Calculated properties

* ordered Ta0.5Nb0.5Sb (space group Cm, No. 8): PET-OMat-S (machine-learned potential) (remark: without LO-TO splitting) highest zone-center phonon frequency 232 cm-1
* EuGe2-type barium disilicide: PW91 (remark: without LO-TO splitting) highest zone-center phonon frequency 378 cm-1; vs experiment: BaSi2 (orthorhombic, Pnma): highest zone-centre phonon = 486 cm⁻¹ (film, Raman microscopy)
* ordered RbBr0.75Cl0.25 (space group Pm-3m, No. 221): DFT-PBE (remark: without LO-TO splitting) highest zone-center phonon frequency 89 cm-1
* ordered Ga0.5In0.5As0.5Sb0.5 (space group R3m, No. 160): PET-OMat-S (machine-learned potential) (remark: without LO-TO splitting) highest zone-center phonon frequency 206 cm-1